DFT results

Formula; Symmetry; Case; observed; Theory; Remark; Result
CdSiF6; R-3; -2% biaxial strain in the (10-10) plane; -; DFT-LDA; -; "strain energy 2.332 meV/atom; avg. in-plane stress (+ = tension) -1.663 GPa"
CuAu-ordered InCuS2; P-4m2; -; InCuS2 (I-42d): formation enthalpy -221.7 kJ/mol; DFT (PBEsol); -; enthalpy of formation -0.5 eV/atom
LiZnSH; R-3m; -; -; DFT (PBEsol); -; Debye temperature from elastic constants 382.5 K
GeAlSbSe; P3m1; -; -; rev-vdW-DF2; -; "elastic stiffness constant C13 13.70 GPa; elastic stiffness constant C33 22.00 GPa; elastic stiffness constant C44 8.70 GPa; isotropic Poisson ratio (VRH) 0.250"
SrCaF2; R-3m; -; -; vdW-DF3-opt2; -; D(E) averaged from about 0.2 eV below to about 0.2 eV above E_F 0.245 states/eV per atom
Ni2Ag3; R-3m; -; -; DFT (PBEsol); -; "elastic stiffness constant C13 96.69 GPa; elastic stiffness constant C33 246.4 GPa; elastic stiffness constant C44 43.66 GPa; max. atomic spin moment m_s 0.229 μ_B; isotropic Poisson ratio (VRH) 0.344; polycrystalline longitudinal sound velocity 4.628 km/s"
CsPtO6I; P312; -; -; DFT (PBEsol); without LO-TO splitting; highest optical phonon frequency at Γ 640 cm-1
SrBa2PbTeSe3; Pm; -; -; DFT (PBEsol); doubtful; harmonic mean of the directional hole effective masses 0.692 m_0